DFT (r2SCAN) run on Ta2Nb2TiC5 (space group C2/m) finished: lattice constant a = 5.453 angstrom, lattice parameter b = 3.147 angstrom, length of lattice vector c = 12.96 angstrom, theoretical density = 9.889 g/cm^3, ⟨dNN⟩ = 2.215 angstrom, mean separation ⟨d⟩ between titanium and its 6 closest neighbors = 2.199 angstrom
hybrid DFT (HSE06) run on magnesium peroxide (space group #205), Co_Mg, 1 out of 16 (remark: doubtful: two programs disagree under PBEsol) finished: ΔE_sub = 2.40 eV
r2SCAN+D3(BJ)-ATM run on In15Se16V (space group #156) finished: largest atomic spin magnetic moment = 1.969 μB
DFT (PBEsol) run on Si3C2Ge (space group Cm), (010) surface, 9.3 Å film finished: electronic density of states near the Fermi level (within about 0.2 eV) = 0.297 states/eV per atom
MACE-MPA-0 (machine-learned potential) run on CuO3PbSr (space group #15) finished: V/N = 15.3 Å3/atom
DFT (r2SCAN) run on TiAl3 (space group I4/mmm), Zn substituting for Ti (site 2 of 2), 12.5% Zn finished: lattice constant a = 3.884 angstrom, length of lattice vector c = 33.09 angstrom, doped-site bond distance d_avg, averaged over the 12 nearest neighbours = 2.836 angstrom, relative change in volume per atom = 0.170 %
HISS run on zinc oxide (space group #160) finished: calculated direct band gap = 3.375 eV [experimental value: ZnO (P63mc): band gap 3.37 eV (powder, 10 K, photoluminescence)]
DFT (PBEsol) run on ReGe5N6O3 (space group P1), close pair finished: E(pair) − E(isolated defects) = -1.458 eV
r2SCAN+SOC run on SrMgZnGe2 (space group I-4m2), (100) surface, 4.4 Å film finished: work function φ = 2.94 eV
DFT (PBEsol) run on InNi3Se2Sn (space group #166), neutral V_Sn, 28-atom supercell, referenced to the pure elements finished: formation energy = 1.61 eV
WC run on AgAu2Nb, slab model of the (110) surface, ca. 8 Å thick, outermost silver exchanged for zinc (remark: doubtful) finished: electronic density of states near the Fermi level (within about 0.2 eV) = 0.836 states/eV per atom
hybrid DFT (HSE06) run on FeSc6Se2 (space group #189), (10-10) surface, film thickness 12.7 Å finished: electronic density of states near the Fermi level (within about 0.2 eV) = 0.501 states/eV per atom
hybrid DFT (HSE06) run on SbP5 (space group P21/m), (001) surface, 5.4 Å film finished: electron affinity (EA) = 4.20 eV
HISS run on Ag2GeMgSe4 (space group #82), (100) surface, film thickness 8.9 Å finished: calculated direct band gap = 2.382 eV
SOGGA11-X run on Cd2Zn4S3Se3 (space group Cm) finished: median optical transition energy E_med = 8.720 eV
DFT (r2SCAN) run on Fe3MnN4 (space group #121), Cr_Mn, 1 out of 4 finished: spin polarisation in the vicinity of the Fermi level = -3.51 %
r2SCAN+D3(BJ) run on As2BaIr (space group #63), (001) surface, film thickness 6.8 Å finished: specific surface energy = 0.95 J m-2
hybrid DFT (HSE06) run on As3S4Sc8Se (space group #166), Sn_As, 1 out of 6 finished: electronic density of states near the Fermi level (within about 0.4 eV) = 0.328 states/eV per atom
HSEsol run on Ag5Al4Co6Rh (space group #42) finished: calculated Eg = 0.00 eV
r2SCAN+rVV10+SOC run on ordered W0.75Mo0.25S0.75Te1.25 (space group #1), Sb_S (site 3 of 3), 1 out of 6 (remark: doubtful: it includes the strain energy of another functional's geometry) finished: ΔE_sub = 2.18 eV
DFT (r2SCAN) run on N2NbTi (space group #10), neutral V_Nb (site 1 of 2), 24-atom supercell, referenced to the pure elements finished: formation energy = 1.11 eV
DFT (PBEsol) run on Ge5Si2C (space group Pm), neutral C vacancy, 32-atom cell finished: electronic density of states near the Fermi level (within about 0.4 eV) = 0.203 states/eV per atom
DFT (LDA) run on AlIn2PSb2 (space group #119), (100) surface, film thickness 6.6 Å finished: electron affinity (EA) = 4.79 eV
DFT (PBEsol) run on monoclinic ZrO2 (space group P21/c), Zn substituting for Zr, 1 in 8 finished: ΔE_sub = 10.54 eV